Computed values

## rock-salt PbSe (space group Fm-3m)
AM05 results
mean atomic volume: 28.7 Å³ per atom
experimental value: volume 28.45 Å³/atom (120 K, diffraction)

## ordered Sn<sub>0.5</sub>Si<sub>0.5</sub>O<sub>2</sub> (space group No. 65), biaxially strained by +2.4% in the (001) plane, cell otherwise fixed
LDA results
softest optical mode frequency at q = 0 (negative if unstable): 128.7 1/cm

## Cd<sub>2</sub>ZnS<sub>3</sub> (space group No. 119)
PBE0@PBE results
calculated band gap: 2.87 eV

## MnSiN2 (space group Pna21), -0.5% biaxial strain in the (010) plane
PBEsol results
net magnetization: 0.00 Bohr magnetons per atom

## Ta<sub>4</sub>WTiC<sub>6</sub> (space group No. 12), biaxially strained by -1.2% in the (100) plane
r2SCAN results
DOS near E<sub>F</sub> (about ±0.4 eV): 0.305 states/eV per atom
E(ε) − E(0): 6.535 meV/atom
⟨σ<sub>∥</sub>⟩ (tension positive): -8.035 GPa

## Sc<sub>2</sub>Hf<sub>3</sub>C<sub>4</sub>B (space group No. 160)
PBEsol results
density: 8.970 g cm⁻³
mean nearest-neighbor separation: 2.294 Å
cell parameter a: 3.265 Å
lattice parameter c: 41.16 Å
average B-site bond length (6 nearest neighbors): 2.452 Å

## Ni4SiGe (space group P-6m2)
PBE results
remark: doubtful: it includes the strain energy of another functional's geometry
ΔH<sub>f</sub>: -0.32 eV per atom

## ilmenite-type magnesium titanate, at 2.5 GPa
PBEsol results
remark: doubtful
average electron effective mass: 3.62 m₀

## ScLaBiTiO<sub>6</sub> (space group No. 146)
BLYP results
remark: doubtful: it includes the strain energy of another functional's geometry
ΔH<sub>f</sub>: -2.86 eV per atom

## orthorhombic Ba2SiO4 (space group Pnma), at 3 GPa
PBEsol results
remark: doubtful
directionally averaged hole effective mass (harmonic mean): 2.432 m₀

## LaYAl<sub>2</sub>O<sub>6</sub> (space group No. 44)
PBE results
cell parameter a: 5.343 Å
b-axis length: 7.555 Å
lattice parameter c: 5.360 Å
density: 5.799 g cm⁻³
mean nearest-neighbor separation: 1.999 Å

## SrMg2Bi2 (space group P-3m1), on the lattice of CaMg2Bi2
LDA results
calculated band gap: 0.60 eV